Computed values

At the PET-OMat-S (machine-learned potential) level, Sn5Si3 (R3m, #160) shows an incompressibility of 46 GPa. According to GGA-PBEsol, Ga3AlN4 (Pm, #6) (+2.4% uniaxial strain along [010]) has a conduction-band effective mass of 0.20 m0. According to GGA-PBEsol, CuNbO3 (R-3c, #167) has an atomic volume of 11 Å^3/atom. Experiment gives CuNbO3 (C2/m) a volume of 13.54 Å³/atom (diffraction). According to GGA-PBEsol, In3Na5O4 (C2/m) has a DOS within ~0.4 eV of EF of 0.145 states/eV per atom.